Computed values

Ta4WC5 [R-3m, #166]; revPBE; DOS near EF (about ±0.2 eV): 0.337 states/eV per atom
hexagonal nickel antimonide; PBEsol; DOS near EF (about ±0.2 eV): 0.574 states/eV per atom; ⟨vF⟩: 6.182 10⁵ m/s
Ba2PNbO6 [P4/mmm, #123]; SCAN; DOS near EF (about ±0.2 eV): 0.061 states/eV per atom
TaNiSi2 [I4/mmm, #139], at a pressure of 2.5 GPa; PBEsol; DOS near EF (about ±0.2 eV): 0.734 states/eV per atom; ⟨vF⟩: 3.050 10⁵ m/s
TaVMoSi6 [P2], -1.2% biaxial strain in the (001) plane; PBE; DOS near EF (about ±0.2 eV): 0.377 states/eV per atom; total energy per atom referenced to zero strain: 5.675 meV per atom; mean in-plane stress σ∥ (positive = tensile): -5.632 GPa
W6Mo [Fmmm, #69], ε_biax = +2% in the (010) plane; r2SCAN; DOS near EF (about ±0.2 eV): 0.454 states/eV per atom; total energy per atom referenced to zero strain: 20.11 meV per atom; mean in-plane stress σ∥ (positive = tensile): 9.804 GPa
AlSbP2Cl2 [P2/m, #10]; PBEsol (remark: doubtful); DOS near EF (about ±0.2 eV): 0.254 states/eV per atom
BaTaO3 [Pm-3m, #221], ε_biax = -2% in the (111) plane; r²SCAN+rVV10; DOS near EF (about ±0.2 eV): 0.223 states/eV per atom; total energy per atom referenced to zero strain: 11.48 meV per atom; mean in-plane stress σ∥ (positive = tensile): -6.572 GPa
cesium cobalt trichloride [P63/mmc, #194], nonmagnetic calculation; r²SCAN+rVV10; DOS near EF (about ±0.2 eV): 1.168 states/eV per atom
hcp Co [P63/mmc]; LDA; DOS near EF (about ±0.2 eV): 0.908 states/eV per atom; ⟨vF⟩: 3.537 10⁵ m/s; spin polarisation near the Fermi level: -47.02 %; max. atomic spin moment ms: 1.520 μB; vs expt.: ordered moment = 1.71 μB (powder, for Co)
SnCdSeTe [Pm, #6]; rVV10; DOS near EF (about ±0.2 eV): 0.132 states/eV per atom
Ti4MoN5 [R-3m, #166]; PBE; DOS near EF (about ±0.2 eV): 0.419 states/eV per atom
SbGaAl2N4 [P3m1]; PBE; DOS near EF (about ±0.2 eV): 0.437 states/eV per atom
Li3Al2Bi2 [C2/m, #12], constrained to the Li3Al2Sb2 lattice; PBE; DOS near EF (about ±0.2 eV): 0.277 states/eV per atom
AgO [P42/mmc], -0.75% biaxial strain in the (001) plane; r2SCAN; DOS near EF (about ±0.2 eV): 0.447 states/eV per atom; ⟨vF⟩: 3.513 10⁵ m/s; total energy per atom referenced to zero strain: 0.700 meV per atom; mean in-plane stress σ∥ (positive = tensile): -0.803 GPa
Fe2O3 [R-3c], +1.5% uniaxial strain along [1-100]; PBE; DOS near EF (about ±0.2 eV): 0.702 states/eV per atom; spin polarisation near the Fermi level: -98.17 %; max. atomic spin moment ms: 0.864 μB; total energy per atom referenced to zero strain: -0.313 meV per atom; uniaxial stress (tension positive): 1.644 GPa; vs expt.: unstrained Fe2O3 (hematite, R-3c): ordered moment = 4.9 μB (for Fe, bulk)